Computed values

## tetragonal MnTe (space group P4/nmm)
r²SCAN+rVV10 results
volume: 29 Å³ per atom
experiment: MnTe (P63/mmc): volume 26.62 Å³/atom (diffraction)